trigonal Mg₂Zn₄Se₃Te₃ [P3m1, #156] by MACE-MPA-0+D3(BJ) (machine-learned potential) → min. optical phonon freq. at Γ (imag. as negative) 22.87 1/cm
SnGeC14 [P-4m2], at 4 GPa by PBE0@PBE → computed E_gap 3.40 eV
YSc4InN6 [Amm2], +2.4% biaxial strain in the (001) plane, other dimensions held by DFT (r2SCAN) (remark: doubtful) → strain-induced change in total energy 16.55 meV atom⁻¹
orthorhombic Ba₂ZrTiO₆ [Pmm2, #25], biaxially strained by +1% in the (001) plane by rigid-ion Morse (force field) (remark: doubtful) → strain-induced change in total energy 2.896 meV atom⁻¹, average in-plane stress (tensile positive) 3.268 GPa
trigonal Ge₃Si [P3m1, #156] by MACE-MPA-0 (machine-learned potential) → cell volume per atom 22.6 A^3/atom
orthorhombic ScGaO₃ [Pnma, #62], -1.5% uniaxial deformation along [001] by DFT (r2SCAN) → computed E_gap 4.86 eV
orthorhombic Sr₂Cu₂CrO₅ [Immm, #71] by PBE+U → largest on-site spin moment 3.510 μ_B
monoclinic IrRh₂Co₃ [Cm, #8], under +4.5% shear between [010] and [001] by PET-OMat-S (machine-learned potential) → strain-induced change in total energy 8.570 meV atom⁻¹, stress in shear 4.789 GPa
spinel CdY₂Se₄ by DFT (LDA) → computed minimum direct band gap 0.394 eV
orthorhombic HfZrN₂ [Fdd2, #43] by PET-OMat-S (machine-learned potential) → modulus of rigidity (Hill average) 141.6 GPa, polycrystalline Young's modulus (Hill) 354.2 GPa, highest Γ-point phonon frequency of the simulation cell 626.1 1/cm, configurational energy (P6̄m2 ordering taken as zero) 0.612 meV atom⁻¹, Poisson's ratio (Hill) 0.251, isotropic aggregate VP 6.412 km/s
tetragonal BiOCl by RPBE+D3 → stiffness matrix element C33 42.46 GPa, stiffness matrix element C44 17.37 GPa, Poisson's ratio (Hill) 0.279
rhombohedral Al₄P₂AsSb [R3m, #160] by PBEsol+D3 → computed E_gap 0.21 eV
δ-MoN [P6₃mc, #186], biaxially strained by -2% in the (0001) plane by DFT (PBE) (remark: doubtful: the average over energy may be far from the value at the Fermi level itself, and can even change the other way) → near-Fermi-level density of states (DOS, window half-width ≈ 0.4 eV) 0.431 states/eV per atom
trigonal CaMg₂Sb₂ [P3̄m1, #164], -0.5% uniaxial deformation along [112̄0] by HSE06@PBE → computed minimum direct band gap 2.018 eV
rhombohedral SiSn [R3̄m, #166] by HSE06@PBE → computed minimum direct band gap 1.012 eV
tetragonal CaAu₂O₄ [I4₁/a, #88] by MACE-MPA-0 (machine-learned potential) → enthalpy of formation -1.19 eV/atom
spinel MgSc₂S₄ by PET-OMat-S (machine-learned potential) → cell volume per atom 21.9 A^3/atom; vs lab value: volume = 21.43 Å³/atom (diffraction)
rhombohedral Al₂SeS [R3m, #160] by PBE+D3(BJ) → min. optical phonon freq. at Γ (imag. as negative) 73.59 1/cm
hexagonal NiPd [P6₃/mmc, #194] by MACE-MPA-0 (machine-learned potential) → stiffness matrix element C44 66.98 GPa, Poisson's ratio (Hill) 0.319, isotropic aggregate VP 5.102 km/s, polycrystalline transverse sound velocity 2.632 km/s, ΘD (elastic) 369.4 K
3R-WS2 [R3m], +1.2% shear strain between [1-100] and [0001] by PBE+D3(BJ) → strain-induced change in total energy 0.188 meV atom⁻¹, stress in shear 0.291 GPa
tetragonal NbNiAl₂ [I4̄m2, #119] by DFT (LDA) (remark: without LO-TO splitting) → ω_max(Γ) 378 1/cm
baddeleyite-type TiO2 [P21/c], +0.8% biaxial strain in the (001) plane by DFT (PBEsol) → longest O bond length in the first coordination shell 2.203 Å, out-of-plane strain ε⊥ for the (001) orientation -0.604 %
W4Ti [R-3m] by DFT (PBEsol) → cell volume per atom 15.6 A^3/atom
rock-salt ScN [Fm3̄m, #225], (001)-plane biaxial strain: +3.6%, cell clamped out of plane by PW91 → strain-induced change in total energy 39.83 meV atom⁻¹, average in-plane stress (tensile positive) 14.09 GPa
monoclinic Mg₁₀GeBi [C2, #5], biaxially strained by +0.8% in the (001) plane by MACE-MPA-0 (machine-learned potential) → strain-induced change in total energy 0.440 meV atom⁻¹, average in-plane stress (tensile positive) 0.387 GPa
rhombohedral Cd₂In₃GaO₈ [R3̄m, #166], biaxially strained by +0.8% in the (0001) plane by DFT (PBE) → out-of-plane strain ε⊥ for the (0001) orientation -0.676 %
rhombohedral SrCaO₂ [R3̄m, #166] by PW91 → computed minimum direct band gap 3.609 eV
tetragonal SrTiO₃ [P4mm, #99], at a pressure of 20 GPa by PET-OMat-S (machine-learned potential) → cell volume per atom 11.1 A^3/atom; vs lab value: SrTiO3 (Pm-3m) at ambient pressure: volume = 11.85 Å³/atom (diffraction)
NaMnO2 [P-1], -3.6% biaxial strain in the (001) plane by PBE+U → largest on-site spin moment 3.748 μ_B; vs lab value: unstrained NaMnO2 (P-1): ordered moment = 2.92 μB (for Mn, neutron powder diffraction)
trigonal InAlAs₂ [P3m1, #156] by PBEsol+D3(BJ) → incompressibility 68 GPa
rhombohedral Mg₂InAl₃O₈ [R3̄m, #166], (101̄0)-plane biaxial strain: -4.5%, cell clamped out of plane by SevenNet-l3i5 (machine-learned potential) → strain-induced change in total energy 61.85 meV atom⁻¹, average in-plane stress (tensile positive) -22.92 GPa
trigonal PtNi₂Si₆ [P3̄m1, #164] by SevenNet-0 (machine-learned potential) (remark: without LO-TO splitting) → ω_max(Γ) 362 1/cm